When As2Ga4NP in P-4m2 is calculated with DFT (r2SCAN), the ρ is 5.218 g/cm^3, the average nearest-neighbor distance ⟨dNN⟩ is 2.270 Å, the a-axis lattice constant is 3.782 Å, the c is 10.54 Å and the mean distance between the Ga site and its first-shell neighbors is 2.284 Å.
We ran DFT (PBEsol) on Bi2HgSn in Fm-3m and found that its mean density of states in a window of roughly ±0.4 eV centred on EF is 0.550 states/eV per atom.
Measurements on unstrained O2W (P21/c) find a volume of 11.09 Å³/atom (diffraction). We ran DFT (r2SCAN) on rutile-type O2W (-1% biaxial strain in the (100) plane) and found that its V/N is 11 Å³ per atom.
We ran WC on PuGa in I4/mmm and found that its mean density of states in a window of roughly ±0.4 eV centred on EF is 2.340 states/eV per atom, its spin polarization near EF is 76.32 % and its maximum local spin moment is 4.962 μ_B.
We ran B1WC on MgMo5Te8 in F-43m and found that its computed band-gap energy is 0.8 eV.
We ran PET-MAD-S 1.6 (machine-learned potential) on Cs4KP2Rb in P-6m2 and found that its K0 is 13 GPa.
We ran DFT (r2SCAN) on Ca8BiPTe4Br2 in C222 and found that its ΔEf is -1.8 eV atom⁻¹.
We ran hybrid DFT (HSE06) on LiPt2Ti in P4/mmm (remark: doubtful: it includes the strain energy of another functional's geometry) and found that its ΔEf is -0.9 eV atom⁻¹.
When C10H8I2N2Pt in C2/c (at 1.5 GPa) is calculated with HSE06+D3 (remark: doubtful), the CBM effective mass is 2.27 mₑ.
When F5Pb2Rb in I4/mmm is calculated with rev-vdW-DF2, the ΔEf is -2.5 eV atom⁻¹.
We ran DFT (r2SCAN) on L21 AlCrNi2 and found that its mean density of states in a window of roughly ±0.2 eV centred on EF is 0.816 states/eV per atom, its Fermi-surface average of vF is 3.114 10⁵ m/s, its spin polarization near EF is -9.54 % and its maximum local spin moment is 3.167 μ_B.
We ran hybrid DFT (HSE06) on Ir2Ga2Sn in P-3m1 (remark: without LO-TO splitting) and found that its highest optical phonon frequency at Γ is 230 1/cm.
We ran DFT (PBEsol) on Ca5LiSnZn5 in Imm2 and found that its mean density of states in a window of roughly ±0.4 eV centred on EF is 0.549 states/eV per atom.
When AsIn6P3Sb2 in P3m1 is calculated with rVV10, the computed band-gap energy is 0.0 eV.
We ran DFT (r2SCAN) on AsC2GaMn4 in P-6m2 (at 3 GPa) and found that its spectral reflectance at 589 nm is 52.60 %, its real part of the complex refractive index at 589 nm is 3.626, its k at 589 nm is 3.034, its real part of the complex refractive index at 193 nm is 1.551 and its k at 193 nm is 2.572.
We ran WC on Fe3Mn2 in I4/mmm (remark: doubtful: it includes the strain energy of another functional's geometry) and found that its ΔEf is 0.1 eV atom⁻¹.
When L12 Pt3Sn in Pm-3m (+1.8% shear strain between [110] and [001]) is calculated with r2SCAN+SOC, the mean density of states in a window of roughly ±0.2 eV centred on EF is 0.329 states/eV per atom, the Fermi-surface average of vF is 2.601 10⁵ m/s, the energy relative to the unstrained structure is 1.205 meV per atom and the tangential stress is 1.308 GPa.
When LiRhSiZr in F-43m is calculated with DFT-LDA, the polycrystalline shear modulus in the Voigt-Reuss-Hill approximation is 80.56 GPa, the VRH-averaged elastic modulus E is 208.3 GPa, the elastic tensor component C11 is 233.1 GPa, the elastic tensor component C12 is 134.6 GPa and the elastic tensor component C44 is 112.0 GPa.
When Hf5N8Sn in F-43m is calculated with DFT (r2SCAN), the direction-averaged hole mass mh (harmonic mean) is 0.600 mₑ, the polycrystalline shear modulus in the Voigt-Reuss-Hill approximation is 108.6 GPa, the VRH-averaged elastic modulus E is 279.9 GPa, the elastic tensor component C11 is 332.5 GPa and the elastic tensor component C12 is 165.1 GPa.
We ran hybrid DFT (HSE06) on Mg5ZnSSe5 in R3 and found that its computed band-gap energy is 3.5 eV.
When Ca2Ge2Ni3P2Pd in C2 is calculated with PET-OMat-S (machine-learned potential), the lowest zone-centre optic mode frequency (negative when imaginary) is 79.04 1/cm.
We ran rev-vdW-DF2 on PtS6SnZr in P3m1 (+0.5% biaxial strain in the (0001) plane) and found that its V/N is 21 Å³ per atom.
We ran vdW-DF on SnPt3S8 in C2/m and found that its computed minimum direct band gap is 1.119 eV.
We ran TPSS on Al2As5Ga3 in I-4m2 and found that its direction-averaged hole mass mh (harmonic mean) is 0.150 mₑ.